DFT results

Task: estimate the DFT (r2SCAN) result for Pd6Ag3AuSn2 (Cm, monoclinic).
Answer: ΔHf -0.31 eV/atom

Task: estimate the B3LYP+SOC result for Ca4N2BrI (R-3m).
Answer: calculated bandgap 3.66 eV

Q: What does hybrid DFT (HSE06) give for AlBN2 (R3m, rhombohedral) (P = 6 GPa)?
A: The calculated smallest valence-to-conduction band gap at the same k-point is 5.206 eV.

Q: What does DFT-PBEsol give for CuAu-ordered GaAlN2 (P = 7.5 GPa)?
A: The volume is 10.6 Å³/atom.

Task: estimate the MACE-MPA-0 (machine-learned potential) result for Hf2AsP (R3m, rhombohedral).
Answer: c44 103.3 GPa, Poisson's ratio νH in the Hill approximation 0.240, vL (polycrystal) 4.864 km s⁻¹, aggregate shear-wave velocity VS 2.845 km s⁻¹ and ΘD (elastic) 353.1 K

Task: estimate the hybrid DFT (HSE06) result for TlCu2InCl6 (R-3, rhombohedral).
Answer: calculated bandgap 2.82 eV

Q: What does DFT (r2SCAN) give for V2MoO8 (Cmm2) (-2.25% uniaxial strain along [010])?
A: The volume is 13.2 Å³/atom.
In the lab, unstrained V2MoO8 (Cmm2) shows a volume of 13.18 Å³/atom (diffraction).

Task: estimate the BLYP result for Mg3Zn2Se2Te3 (R3m, rhombohedral) (+3% equibiaxial strain in (10-10)).
Answer: calculated bandgap 0.54 eV